Compound, Symmetry, Theory, Average volume per atom [Å³/atom], measured
Ca4Cu2Te3, P-3m1, DFT-PBEsol, 26.7, -
monoclinic Lu₂Sc₄MoN₈, "Cm, monoclinic", DFT-r2SCAN, 12.5, -
orthorhombic TiRuGe, "Pnma, orthorhombic", DFT-r2SCAN, 15.2, -
cubic double perovskite Ba₂YNbO₆, -, DFT-HSE06, 15.0, volume = 14.99 Å³/atom (diffraction)